At the HSE06 level, Cd6 O8 Tc1 (Fm-3m, no. 225) shows a calculated band gap E_g of 1.01 eV.
According to a learned potential, on a structure that the potential relaxed and DFT didn't, Cs2 O9 Se2 V1 (Cc, no. 9) has an equilibrium volume V_0 from ML force field relaxation only (no DFT relaxation) of 17.54 Å³ per atom, a formation energy from a machine-learning potential on its own relaxed structure without DFT relaxation of -1.605 eV/atom and a MLP-predicted formation energy with respect to competing phases for a structure relaxed by the MLP only, without DFT of 21 meV/atom.
At the PBEsol level, Al13 Fe2 Nb5 (I4/m, no. 87) shows a bulk modulus K of 136 GPa.
At the r²SCAN level, the ordered Rb4CI1.5Br1.5 (0001) surface (R-3m, no. 166) shows a specific surface energy of 0.16 J/m2.
At the r²SCAN level, B2 K3 Nb2 O12 Ru1 (Ima2, no. 46) shows a net magnetization of 0.00 Bohr magnetons per atom.
According to HSE06, Ca1 H6 Pt1 (R-3m, no. 166) has a calculated band gap E_g of 3.19 eV.
According to RPBE, scandium monogermanide (Cmcm, no. 63) (compare: elements) has a V_RPBE of 19.85 Å³ per atom and a formation energy computed using the RPBE functional of -0.785 eV/atom.
According to r²SCAN, Co4Ni8CuZn3 (Pm-3m) has a shear modulus of 45 GPa and an E of 125 GPa.
According to r2SCAN+rVV10, Hf2 O5 Sn1 (Pnma, no. 62) has an average volume per atom of 14.8 Å³ per atom.
According to r²SCAN, the Cd1 I4 Sr1 (130) surface (Cmcm, no. 63) (remark: perhaps lowered by a distortion) has a specific surface energy of 0.15 J/m2.
According to r²SCAN, H3 Mn4 N1 (Pm-3m, no. 221) has a bulk modulus K of 110 GPa.
At the r2SCAN+rVV10 level, Bi1 Sc3 Te6 (R3m, no. 160) shows a density of 5.89 g/cm3, a formation energy ΔE_cp relative to the most competing phases of 49 meV/atom and an atomization energy per atom of 4.12 eV/atom.
At the r²SCAN level, In1 N3 W1 (P21, no. 4) shows a net magnetization of 0.00 Bohr magnetons per atom.
According to r²SCAN, the Mn1 O2 Ru3 Zr8 (01-12) surface (R-3m, no. 166) has a specific surface energy of 2.00 J/m2.
According to PBEsol+DMFT at 600 K with a fixed double counting, paramagnetic, Fe4CoNiPd2Al8 (P4/mmm) has a DMFT-calculated electronic gap of the paramagnet of 0.0 eV, a m*/m_DFT from DMFT of 1.67, a linear specific-heat coefficient γ (DMFT, per f.u.) of 41.7 mJ/(mol K²), a largest instantaneous local magnetic moment along one axis from DMFT of 1.76 μB and a largest screened local moment along one axis from paramagnetic DMFT of 0.61 μB.
According to r²SCAN, Co1 Mn1 O2 (Pmn21, no. 31) has a ΔE_f of -1.46 eV/atom.
At the r2SCAN+rVV10 level, MgZrSe3 (P21/m) shows an average volume per atom of 24.0 Å³ per atom.
According to r²SCAN, Au3 C3 La1 (Cm, no. 8) has a ΔE_f of -0.40 eV/atom.
At the r2SCAN+rVV10 level, tantalum diselenide (P-3m1, no. 164) (nonmagnetic calculation) shows an average volume per atom of 22.3 Å³ per atom. In the lab, TaSe2 (P63/mmc) shows a volume of 21.67 Å³/atom (diffraction).
At the r²SCAN level, Cu5Si3 (P1) (no spin) shows a density of 6.51 g/cm3, an atomization energy per atom of 4.09 eV/atom and a N(E_F) of 0.207 per eV per atom.
At the r²SCAN level, ordered TiCo2Sn0.75Si0.25 (I4/mmm, no. 139) shows a shear modulus of 98 GPa and an E of 249 GPa.
According to r²SCAN, Ca1 O1 Zr1 (P-3m1, no. 164) has a density of 4.49 g/cm3, a formation energy ΔE_cp relative to the most competing phases of 261 meV/atom, an atomization energy per atom of 5.42 eV/atom and a N(E_F) of 0.44 per eV per atom.
According to r²SCAN, H2 Li2 Pd1 (I4/mmm, no. 139) has a net magnetization of 0.00 Bohr magnetons per atom.
At the r²SCAN level, InSe (C2/m) shows an ion-clamped dielectric constant (r²SCAN) of 6.42. As measured, InSe (phase not stated) has an electronic permittivity of 6.2 (in the basal plane).